{"compound": "rock-salt SrO", "space_group": "Fm-3m", "method": "optB88-vdW", "volume [Å³/atom]": 17, "experiment": "volume = 14.99 Å³/atom (diffraction)"}
{"compound": "RhAl", "space_group": "P4mm", "method": "AM05", "density of states within about 0.2 eV of the Fermi level [states/eV per atom]": 0.535}